Simulation summary

At the r2SCAN meta-GGA level, tetragonal Al3La4O10 in I4/mmm, tetragonal shows a ΔH_f of -3.52 eV atom⁻¹.

At the r2SCAN meta-GGA level, Ti4WGe5Sb5 in P4/nmm shows a net magnetization of 0.00 μ_B/atom.

According to r2SCAN meta-GGA, the (110) tetragonal GaGe2Lu3Mg2O12 surface in I4_1/a, tetragonal (remark: may be polar) has a surface energy per unit area of 2.03 J/m^2.

According to r²SCAN+rVV10, hexagonal BClMg2N2 in P-6m2, hexagonal has a net magnetization of 0.00 μ_B/atom.

According to r²SCANh, rhombohedral Hf3MoO24P6W in R3, rhombohedral has a calculated band-gap energy of 2.92 eV.

At the the study of adsorption in BEEF-vdW (on RPBE's structures) level, the (001) surface of Pr12N7F2 in C2/m shows a σ_BEEF-vdW(ΔE_ads(N)) of 0.35 eV.

According to r2SCAN meta-GGA, tetragonal CN2YZr2 in P4/nmm, tetragonal has a net magnetization of 0.00 μ_B/atom.

According to r2SCAN meta-GGA, hexagonal Al2B4C5Ti5W4 in P6_3/mmc, hexagonal has a calculated band-gap energy of 0.00 eV.

According to HSE06 hybrid DFT, AlTaO4 in C2/m has a calculated smallest direct band-gap energy E_g,dir of 6.11 eV.

According to r2SCAN meta-GGA, rhombohedral AlO3Rh in R3c, rhombohedral has an ε_elec from r2SCAN of 6.96.

According to r2SCAN meta-GGA, monoclinic HoLaO6Tl2 in Pc, monoclinic has a V/N of 14.7 Å3/atom.

At the HSE06 hybrid DFT level, 2H-barium nickel trioxide in P6_3/mmc, hexagonal shows a calculated smallest direct band-gap energy E_g,dir of 3.25 eV and a calculated E_gap with SO coupling of 3.24 eV.

At the r2SCAN meta-GGA level, trigonal BaBi2Mg2 in P-3m1, trigonal shows a V/N of 34.3 Å3/atom. When it is measured, the volume is 33.63 Å³/atom (diffraction).

According to r²SCAN+rVV10, orthorhombic selenious anhydride in Pna2_1, orthorhombic has a ΔH_f of -0.71 eV atom⁻¹. Measurements on SeO2 (P42/mbc) find a formation enthalpy of -225 kJ/mol (298 K).

According to r²SCAN+rVV10, monoclinic Li8Mn3NiO12 in P2, monoclinic has a ΔH_f of -2.15 eV atom⁻¹.

At the r2SCAN meta-GGA level, the (111) surface of beta-WB in Cmcm shows a surface energy per unit area of 2.32 J/m^2.

At the r2SCAN meta-GGA level, triclinic Bi4Mn4Ni in P-1, triclinic (remark: the magnetic order is undecided) shows a net magnetization of 0.00 μ_B/atom.

At the r²SCAN+rVV10 level, trechmannite (AgAsS2) shows a mass per unit volume of 4.82 g/cm³, an energy above the convex hull of competing phases of -15 meV atom⁻¹ and an atomisation energy per atom of 3.27 eV atom⁻¹. In the lab, it shows a density of 4.7 g/cm³ (trechmannite).

According to r2SCAN meta-GGA, chalcopyrite copper iron disulfide has a bulk modulus B of 83 GPa. In the lab, it shows a bulk modulus of 77 GPa (chalcopyrite, tetragonal, 300 K, high-pressure powder neutron diffraction).

At the r2SCAN meta-GGA level, cubic MnRuTe in F-43m, cubic shows a maximum local moment m_max of 3.70 μ_B, a μ_0M of 0.64 T, an abs(P(E_F)) of 60 % and a magnetic energy difference ΔE = E_other − E_FM (lowest-energy other order) of 32 meV per magnetic atom.

At the r2SCAN meta-GGA level, tetragonal AlFe11Y in P4/nmm, tetragonal shows a net magnetization of 2.24 μ_B/atom.

At the r2SCAN meta-GGA level, a neutral nitrogen vacancy (V_N) in tetragonal Mn3N4Ti in P4/mmm, tetragonal shows a change in total cell magnetization due to one vacancy of 0.65 μ_B.

At the r2SCAN meta-GGA level, rhombohedral Bi3CsK3LaS8 in R-3m, rhombohedral shows a mass per unit volume of 4.56 g/cm³, an energy above the convex hull of competing phases of 22 meV atom⁻¹ and an atomisation energy per atom of 3.57 eV atom⁻¹.

At the r2SCAN meta-GGA level, Nb2MoCN2 in Amm2 shows a mass per unit volume of 8.32 g/cm³, an energy above the convex hull of competing phases of 32 meV atom⁻¹, an atomisation energy per atom of 6.86 eV atom⁻¹ and a N(E_F) of 0.15 per eV per atom.